Calculated properties

Measurements on PdTe2 (P-3m1) find a volume of 23.90 Å³/atom (113 K, diffraction). Within DFT (PBE), trigonal PdTe₂ (palladium ditelluride) [P3̄m1] is found to have a volume of 25 A^3/atom.
In the lab, Ti2N (P42/mnm) shows a volume of 12.37 Å³/atom (diffraction). ε-dititanium nitride was studied in DFT (r2SCAN), where its volume equals 12 A^3/atom.